We ran r2SCAN on Li2CdGeSe3Te [Cm] and found that its volume per atom is 26.1 Å³/atom.
We ran PET-OMat-S (machine-learned potential) on Y2CoNi3Si4 [P-4m2] and found that its volume per atom is 14.8 Å³/atom.
When NiAs-type aluminum arsenide (under uniaxial strain of +1% in the [0001] direction) is calculated with HSE06, the volume per atom is 18.1 Å³/atom. Experimentally, unstrained AlAs (F-43m) has a volume of 22.67 Å³/atom (diffraction).
We ran rev-vdW-DF2 on V2Se [P4/nmm] (+0.8% uniaxial strain along [001]) and found that its volume per atom is 15.8 Å³/atom.
We ran PBEsol on Ti3NbCoAl5 [P4mm] (-3% uniaxial strain along [001]) and found that its volume per atom is 14.8 Å³/atom.
We ran MACE-MPA-0 (machine-learned potential) on MgHfNbC [P2/m] and found that its volume per atom is 17.2 Å³/atom.
When Sc2O3 [Pbca] (+3.6% biaxial strain in the (100) plane) is calculated with PBEsol, the volume per atom is 11.8 Å³/atom. As measured, unstrained Sc2O3 (Ia-3) has a volume of 11.96 Å³/atom (diffraction).
When Pd4AuCuSn4 [Pm] is calculated with PET-OMat-S (machine-learned potential), the volume per atom is 19.6 Å³/atom.
We ran HSEsol on In3Te [Imm2] and found that its volume per atom is 28.1 Å³/atom.
We ran PBEsol on YGa3 [Pm-3m] and found that its volume per atom is 18.6 Å³/atom.
We ran MACE-MPA-0 (machine-learned potential) on Nb4MnRu [Amm2] and found that its volume per atom is 16.3 Å³/atom.
When Ba3Au2P4 [C2/m] is calculated with PBEsol, the volume per atom is 24.0 Å³/atom.
When beta-cristobalite SiO2 [I-42d] is calculated with non-SCC DFTB (tight binding), the volume per atom is 14.1 Å³/atom. Measurements on SiO2 (P3221) find a volume of 12.55 Å³/atom (diffraction).
We ran r²SCAN+rVV10 on cubic double perovskite Ba2UZnO6 ((001) plane strained biaxially by +1.5%) and found that its volume per atom is 14.8 Å³/atom.
When VCo3 [P63/mmc] (-1% biaxial strain in the (10-10) plane) is calculated with MACE-MPA-0 (machine-learned potential), the volume per atom is 10.8 Å³/atom. When unstrained VCo3 (P6/mmm) is measured, the volume is 11.21 Å³/atom (diffraction).
We ran PBEsol on Ti6Nb3FeRu2 [Cmmm] (under uniaxial strain of -1.5% in the [100] direction) and found that its volume per atom is 15.2 Å³/atom.
When NaAg2VS3Se [Cm] is calculated with HSE06, the volume per atom is 32.0 Å³/atom.
When MnRh2Cd4 [P4/mmm] is calculated with PBEsol, the volume per atom is 17.9 Å³/atom.
We ran PBEsol on SrCuNiP2 [F222] (I-4m2 order) and found that its volume per atom is 15.4 Å³/atom.
When C2H6Cl2STe [P21] is calculated with r²SCAN+D3(BJ), the volume per atom is 15.1 Å³/atom.
We ran PBEsol on Ti2VSi3 [Amm2] ((010) plane strained biaxially by -1%) and found that its volume per atom is 13.5 Å³/atom.
We ran GFN1-xTB (tight binding) on Cu2MgCl4 [C2] and found that its volume per atom is 23.2 Å³/atom.
When Fe3N2 [R-3c] (parallel spin alignment) is calculated with PBEsol, the volume per atom is 8.4 Å³/atom.
When Mg2Ga2S5 [P-3m1] ((0001) plane strained biaxially by -1%) is calculated with r²SCAN+D3(BJ), the volume per atom is 19.5 Å³/atom.